{"compound": "ZrCuSi2", "space_group": "P4/nmm", "system": "Ge substituting for Si (8-fold site), 1 in 16", "method": "PBE", "density of states within about 0.4 eV of the Fermi energy [states/eV per atom]": 0.344}
{"compound": "monoclinic ordered TaAs₁.₅P₀.₅", "space_group": "Cm", "system": "(010)-oriented surface, thickness t = 6.7 Å", "method": "PBEsol", "mean nearest-neighbour distance [Å]": 2.504, "slab thickness d between the centres of the outermost atoms [Å]": 5.222, "minimum distance between any two atoms [Å]": 2.422}
{"compound": "GaSc3O6", "space_group": "R-3", "system": "neutral Sc vacancy (site 2 of 2), 40-atom cell", "method": "r2SCAN", "mean radial displacement of the defect's first coordination shell (positive outward) [Å]": 0.206, "maximum host-atom displacement [Å]": 0.223}
{"compound": "monoclinic Zr₃TaTe₈", "space_group": "P2/m", "method": "PBE+D3(BJ)", "cell length a [Å]": 6.528, "unit-cell edge length b [Å]": 3.805, "cell parameter along the c axis [Å]": 13.16, "crystallographic density Dx [g cm⁻³]": 7.497, "mean nearest-neighbour distance [Å]": 2.844, "β (conventional cell) [deg]": 90.07}
{"compound": "wurtzite aluminum monophosphide", "system": "(101̄0)-oriented surface, thickness t = 10.0 Å", "method": "PBEsol", "E_vac − E_CBM [eV]": 4.0}
{"compound": "M'-YTaO4", "space_group": "P2/c", "experimental value": "volume 12.21 Å³/atom (diffraction)", "method": "PBE", "volume per atom [Å³/atom]": 13}
{"compound": "trigonal Ga₃AsSb₂", "space_group": "P3m1", "system": "Sn-on-Ga substitution (Sn_Ga) (next to 4 Sb), on 1 of 12 sublattice sites", "method": "r2SCAN", "density of states within about 0.4 eV of the Fermi energy [states/eV per atom]": 0.122}
{"compound": "orthorhombic HInO₂", "space_group": "Pmn2₁", "experimental value": "volume 9.80 Å³/atom (diffraction)", "method": "SevenNet-0+D3(BJ) (machine-learned potential)", "volume per atom [Å³/atom]": 10}
{"compound": "kieserite-type MgH₂SeO₅", "space_group": "C2/c", "system": "Te-on-Se substitution (Te_Se), on 1 of 4 sublattice sites", "method": "PBE", "remark": "doubtful", "substitution energy E_sub [eV]": -0.1}
{"compound": "monoclinic ordered Sc₀.₇₅Al₀.₂₅N", "space_group": "P2₁/m", "method": "PET-OMat-S+D3(BJ) (machine-learned potential)", "volume per atom [Å³/atom]": 11}
{"compound": "rhombohedral ordered Ge₀.₁₂₅Si₀.₈₇₅", "space_group": "R3m", "system": "Ga-on-Si substitution (Ga_Si) (site 1 of 7), on 1 of 28 sublattice sites", "method": "PET-OMat-S (machine-learned potential)", "substitution energy E_sub [eV]": 0.4}
{"compound": "hexagonal lanthanum sesquioxide", "system": "neutral O-site vacancy (V_O) (4-fold site), supercell of 30 atoms", "experimental value": "undoped La2O3 (P-3m1): band gap 5.7 eV", "method": "PBE", "calculated largest energy gap near the Fermi level [eV]": 3.090, "calculated HOMO-LUMO energy gap ΔEHL [eV]": 0.531}
{"compound": "Ta2NbN3", "space_group": "R32", "system": "Hf substituting for Ta, 1 in 8", "method": "optB88-vdW", "remark": "doubtful: it includes the strain energy of another functional's geometry", "substitution energy E_sub [eV]": -0.5}
{"compound": "trigonal ZrSSe", "space_group": "P3m1", "system": "two-dimensional (2D) nanosheet, 4-layer", "experimental value": "ZrSSe (P-3m1): band gap 1.46 eV (single crystal, n-type, approximate)", "method": "HSE06@PBE", "calculated energy band gap [eV]": 1.3}
{"compound": "monoclinic Sn₃SiGe₂O₁₂", "space_group": "P2", "method": "r2SCAN+D3(BJ)", "remark": "doubtful: it includes the strain energy of another functional's geometry", "heat of formation [eV per atom]": -1.8}
{"compound": "orthorhombic SnSO₄ (tin(II) sulfate)", "space_group": "Pnma", "system": "two-dimensional (2D) nanosheet, number of layers: 1", "method": "rev-vdW-DF2", "E_vac − E_CBM [eV]": 4.0}
{"compound": "PbSi4C4Sn", "space_group": "R3m", "system": "sheet, 2 layers", "method": "rev-vdW-DF2", "remark": "doubtful", "work function φ [eV]": 4.8}
{"compound": "trigonal WMoS₃Te", "space_group": "P3m1", "system": "N-on-S substitution (N_S) (site 3 of 3), on 1 of 12 sublattice sites", "method": "r2SCAN", "remark": "doubtful: it includes the strain energy of another functional's geometry", "substitution energy E_sub [eV]": 1.6}
{"compound": "tetragonal AlB₂N₃", "space_group": "I4̄m2", "system": "(100)-oriented surface, thickness t = 8.1 Å", "method": "WC", "calculated lowest direct band-gap energy E_dir [eV]": 1.492}
{"compound": "monoclinic Mn₂IrPt", "space_group": "C2/m", "system": "(001)-oriented surface, thickness t = 4.3 Å", "method": "PET-OMat-S (machine-learned potential)", "remark": "not the ground state", "surface energy σ [J/m2]": 1.7}
{"compound": "In2Ga6Se5S3", "space_group": "P3m1", "system": "neutral In-on-S antisite (site 2 of 3), 48-atom cell, from the pure elements", "method": "LDA", "remark": "doubtful: it includes the strain energy of another functional's geometry", "formation energy E_f [eV]": 2.9}
{"compound": "MgZn3O4", "space_group": "Imm2", "method": "PBEsol", "heat of formation [eV per atom]": -1.7}
{"compound": "Hf4ZrN5", "space_group": "Immm", "system": "O substituting for N (site 3 of 3), 20% O", "method": "r2SCAN", "cell length a [Å]": 3.198, "unit-cell edge length b [Å]": 4.524, "cell parameter along the c axis [Å]": 16.02, "average nearest-neighbor distance at the 6-coordinate dopant site [Å]": 2.290, "per-atom volume change ΔV/V0 [%]": -0.083}
{"compound": "InGaSe2", "system": "sheet", "method": "PBEsol", "remark": "doubtful", "ionization potential [eV]": 5.3}